Computed values

Compound & Symmetry & Functional & Result & expt. \\
\hline
InAlP2S8 & P222 & r2SCAN with spin-orbit coupling & spin splitting at the bottom of the conduction band with the r2SCAN meta-GGA 1 meV; VB-edge spin splitting Δ$_v$ from r2SCAN 0.000 meV; α$_R$ (CBM, r2SCAN) 0.01 eV Å; valence-band-edge Rashba constant calculated with r²SCAN 0.03 eV Å; valence-band-edge valley splitting calculated with r²SCAN 0.000 meV & - \\
Li2CuAl3 & P63/mmc & r²SCAN & net magnetization 0.00 μ_B/atom & - \\
trigonal dititanium carbide & R$\bar{3}$m, No. 166 & r2SCAN+rVV10 & net magnetization 0.00 μ_B/atom & - \\
Na$_2$Tl & Immm, No. 71 & r²SCAN & V/N 28.5 Å³ per atom & Na2Tl (C2221): volume = 30.14 Å³/atom (diffraction) \\